DFT results

Calculations on Mg4ZrSnO8 (space group F-43m) with WC (remark: doubtful: it includes the strain energy of another functional's geometry) yield a ΔH<sub>f</sub> of -2.68 eV atom⁻¹. With r²SCAN, we obtain for WSSe (space group P-6m2) (remark: doubtful: it includes the strain energy of another functional's geometry) a ΔH<sub>f</sub> of -0.72 eV atom⁻¹. Calculations on orthorhombic ordered Sn<sub>0.25</sub>Si<sub>0.75</sub> (space group Fmm2, orthorhombic) with GFN1-xTB (tight binding) yield a volume per atom of 25.4 A^3/atom. As measured, ZnGeN2 (Pna21) has a highest zone-centre phonon of 785.9 cm⁻¹ (single crystal, polarized micro-Raman). With vdW-DF-cx, we obtain for ZnGeN2 (space group P-6m2) (remark: without LO-TO splitting) a top zone-centre optical mode of 661 cm^-1.